Compound	Symmetry	Theory	Remark	Mean atomic volume [Å³ per atom]	lab value
BaMg2Au3	P4/mmm	PET-OMat-S (machine-learned potential)	-	22	-
Mg4GaSn5	P4/mmm	DFT (PBEsol)	-	23	-
Sc3SiSe2	Immm	PET-OMat-S (machine-learned potential)	-	21	-
AgCuAl2Se4	I-42m	DFT (r2SCAN)	-	23	-
LaH2Cl	R-3m	r²SCAN+D3(BJ)	-	17	-
Pd2AuCu2	Cmcm	hybrid DFT (HSE06)	-	14	-
Mg2Pt4Al3Ga	Pmm2	PET-MAD-S 1.6 (machine-learned potential)	-	17	-
CdHgOSe	Pca21	DFT (PBEsol)	-	21	-
NaTlO2	I41/amd	SevenNet-l3i5+D3(BJ) (machine-learned potential)	-	14	-
Zr2CoSi	Pmc21	DFT (PBEsol)	-	17	-
Cs2UI6	Fm-3m	DFT (r2SCAN)	-	48	-
LaYBC2	I4mm	PET-OMat-S (machine-learned potential)	-	16	-
Zr2Ni2In	Cmmm	SevenNet-l3i5 (machine-learned potential)	-	18	-
Li2TlCl3	Immm	vdW-DF-C09	-	22	-
HfTiN2	I41/amd	DFT (r2SCAN)	-	11	-
HgP2	Cm	DFT (PBEsol)	doubtful: it relaxed to a cell whose proportions differ from the given one's by over 8%	22	-
Ta2Ti3C5	Immm	DFT (r2SCAN)	-	11	-
CuHg2GaSe4	Fmm2	DFT (PBEsol)	-	25	-
Mg4Pb4TeS3Se4	P1	hybrid DFT (HSE06)	-	25	-
MoW2Pt6Cu3	Cmmm	DFT (PBEsol)	-	14	-
scheelite-type CsTcO4	I41/a	DFT (PBEsol)	-	21	-
SbAgSe2	R-3m	r²SCAN+D3(BJ)	-	23	-
La3YPo4	Pm-3m	HISS	-	35	-
Sn2PtSe6	P-31m	r²SCAN+rVV10+SOC	-	25	-
La4Au2Ag3	P-3m1	DFT (r2SCAN)	-	26	-
CaC2-type BaO2	-	DFT (r2SCAN)	-	17	volume 16.52 Å³/atom (diffraction)
CdClI	P21/m	rVV10	-	32	-
YTaN2O	Ima2	DFT (r2SCAN)	-	12	-
Ti2RhC	R-3m	SevenNet-0 (machine-learned potential)	-	13	-
Lu5ScZn5Si	Cmm2	MACE-MPA-0 (machine-learned potential)	-	21	-
Ba4Te3Se	Im-3m	DFT (PBEsol)	-	35	-
MgScZrIr	F-43m	DFT (PBEsol)	-	18	-